{"formula": "Zn2HfSnO6", "sg": "R3", "xc": "PBE", "GH [GPa]": 75.32, "Hill Young's modulus EH [GPa]": 187.7, "c11 [GPa]": 254.9, "c12 [GPa]": 92.59, "c13 [GPa]": 63.72}
{"formula": "rutile-type calcium dibromide", "case": "+1% uniaxial strain along [110]", "xc": "MACE-MPA-0 (machine-learned potential)", "energy difference ΔE with respect to the unstrained lattice [meV atom⁻¹]": 0.419, "axial stress under uniaxial loading (tensile positive) [GPa]": 0.386}
{"formula": "CoNiCu2", "sg": "Pmm2", "case": "+2% uniaxial strain along [100]", "xc": "PBEsol", "net spin moment [Bohr magnetons per atom]": 0.49}
{"formula": "WSSe", "case": "atomically thin sheet, +2% uniaxial strain along a shortest lattice vector", "xc": "WC", "electron affinity (EA) [eV]": 3.90}
{"formula": "chalcopyrite silver gallium diselenide", "case": "-2.4% biaxial strain in the (001) plane", "xc": "PBEsol", "cell volume per atom [Å^3/atom]": 23.9, "expt.": "unstrained AgGaSe2 (I-42d): volume = 24.26 Å³/atom (diffraction)"}
{"formula": "ordered GaSe0.5S0.5", "sg": "P-3m1, #164", "xc": "PBE+D3(BJ)", "formation energy [eV atom⁻¹]": -0.64}
{"formula": "copper tin oxide (Cu2SnO4)", "sg": "Fd-3m, #227", "xc": "rVV10", "net spin moment [Bohr magnetons per atom]": 0.29}
{"formula": "ordered Zr1.5Ti1.5InC", "sg": "P4mm, #99", "xc": "PBE", "crystallographic density Dx [g/cm³]": 6.422, "mean nearest-neighbour distance [angstrom]": 2.356, "cell length a [angstrom]": 4.437, "cell length c [angstrom]": 8.811}
{"formula": "aluminium sulphide", "sg": "R-3, #148", "case": "on the lattice of Cr2S3", "xc": "HSE03", "calculated direct gap Eg,dir [eV]": 3.131, "expt.": "unstrained Al2S3 (α, P61): band gap = 4.1 eV (300 K)"}
{"formula": "ordered Mg0.4Cd0.6S0.8Se0.2", "sg": "R3m, #160", "xc": "SevenNet-0 (machine-learned potential)", "formation energy [eV atom⁻¹]": -0.92}
{"formula": "ordered Cd3P1.5As0.5", "sg": "R-3m, #166", "xc": "PBEsol", "crystallographic density Dx [g/cm³]": 5.869, "mean nearest-neighbour distance [angstrom]": 2.664, "cell length a [angstrom]": 8.856, "cell length c [angstrom]": 10.53, "average Cd-site bond length (8 nearest neighbors) [angstrom]": 2.895}
{"formula": "ordered PbS0.25Se0.75", "sg": "I4/mmm, #139", "case": "+2.25% uniaxial strain along [001], other dimensions held", "xc": "GFN1-xTB (tight binding)", "energy difference ΔE with respect to the unstrained lattice [meV atom⁻¹]": 10.85, "axial stress under uniaxial loading (tensile positive) [GPa]": 5.826}